Simulation summary

Q: What does GW (G0W0 from PBE) give for CdI2-type HfS2?
A: The computed E_g (direct) is 2.922 eV.

Task: estimate the MACE-MPA-0 (machine-learned potential) result for monoclinic K2Zr2O5 [C2/m].
Answer: ΔH_f -2.9 eV per atom

Task: estimate the r²SCAN result for monoclinic AgGaSe2O8 [C2/m] (uniaxial [001] strain of +3.6%).
Answer: effective mass of electrons 0.42 m_0

Q: What does PET-OMat-S (machine-learned potential) give for LaYbH2O4 [Pm]?
A: The average volume per atom is 12 A^3/atom.

Task: estimate the r2SCANh result for monoclinic RhSnTe [P2_1/c] (biaxially strained by +3% in the (010) plane).
Answer: computed energy gap 0.7 eV

Q: What does GGA-PBEsol give for trigonal Pr2O3 [P-3m1] (biaxially strained by -1.2% in the (11-20) plane)?
A: The a is 3.758 Å, the unit cell dimension c is 5.788 Å, the mass per unit volume is 7.650 g cm⁻³, the ⟨d_NN⟩ is 2.330 Å, the distance from oxygen to the closest atom in its first coordination shell is 2.274 Å and the distance from O to its farthest first-shell neighbor is 2.610 Å.
Measurements on unstrained Pr2O3 (A-type (hexagonal La2O3 type), P-3m1) find a = 3.85, c = 6 Å. Measurements on unstrained Pr2O3 (hexagonal, P-3m1) find a density of 7.07 g/cm³.

Q: What does HSE06+D3 give for tetragonal C5H5NO [P4_12_12]?
A: The a is 5.688 Å, the unit cell dimension c is 13.80 Å, the mass per unit volume is 1.415 g cm⁻³, the ⟨d_NN⟩ is 1.116 Å, the distance from carbon to the closest atom in its first coordination shell is 1.080 Å and the distance from C to its farthest first-shell neighbor is 1.082 Å.
Experimentally, it has a = 5.661, c = 13.625 Å (295 K, diffraction).

Q: What does HSE give for tetragonal Li2MgSnS4 [I-4] (lattice fixed to that of Li2MgGeS4)?
A: The computed energy gap is 3.8 eV.

Task: estimate the WC result for orthorhombic PbHfSe3 [Amm2] (remark: doubtful: it includes the strain energy of another functional's geometry).
Answer: ΔH_f -0.8 eV per atom

Task: estimate the rSCAN result for ReFeGe [P63/mmc].
Answer: net magnetic moment μ 1.0 Bohr magnetons per atom

Task: estimate the PET-OMat-S (machine-learned potential) result for LaLuSi2 [Amm2].
Answer: ΔH_f -0.7 eV per atom

Q: What does MACE-MPA-0 (machine-learned potential) give for monoclinic NaHgSe [C2/m] (remark: doubtful: it relaxed to a cell whose proportions differ from the given one's by over 8%)?
A: The ΔH_f is -0.6 eV per atom.

Q: What does rev-vdW-DF2 give for hexagonal CdAt2 [P6_3mc]?
A: The average volume per atom is 39 A^3/atom.

Task: estimate the r2SCANh result for rhombohedral AgVO3 [R-3].
Answer: computed energy gap 2.3 eV

Task: estimate the GGA-PBEsol result for orthorhombic Mg2Pb3S3Se2 [Imm2] (+2% (001) biaxial strain, out-of-plane dimension fixed).
Answer: effective mass of electrons 0.24 m_0

Task: estimate the GGA-PBEsol result for rhombohedral Ru2Ag2Co [R3m] (uud state).
Answer: N(E) within ~0.4 eV of E_F 0.954 states/eV per atom, spin polarization around the Fermi energy -6.24 %, maximum local spin moment 1.514 μ_B and energy relative to the state initialized with parallel spins -1.481 meV per Co atom

Task: estimate the GGA-PBEsol result for rhombohedral ordered Al0.5In0.5S [R3m].
Answer: lowest zone-center optical phonon frequency (negative if imaginary) 38.23 1/cm

Task: estimate the AM05 result for rhombohedral LaInS2 [R-3m].
Answer: orientationally averaged effective hole mass (harmonic average) 0.380 m_0

Task: estimate the PET-OMat-S (machine-learned potential) result for trigonal RuTi2O6 [P312] (biaxially strained by -0.75% in the (0001) plane).
Answer: total energy per atom referenced to zero strain 1.150 meV per atom and mean biaxial stress (tension positive) -2.325 GPa

Q: What does N12-SX give for tetragonal Fe7TlN2 [P4/mmm]?
A: The computed energy gap is 0.0 eV.

Q: What does GGA-PBEsol give for monoclinic MgAgGaSe3 [Cm]?
A: The ΔH_f is -0.7 eV per atom.

Task: estimate the r2SCAN+rVV10 result for O3-NaScO2.
Answer: orientationally averaged effective hole mass (harmonic average) 1.008 m_0

Task: estimate the PET-OMat-S (machine-learned potential) result for FeRh2Al3 [P4/mmm].
Answer: average volume per atom 13 A^3/atom

Task: estimate the WC result for Hg3BiI3 [Pm] (-3% uniaxial strain along [010]).
Answer: total energy per atom referenced to zero strain 2.008 meV per atom and uniaxial normal stress (compression negative) -0.538 GPa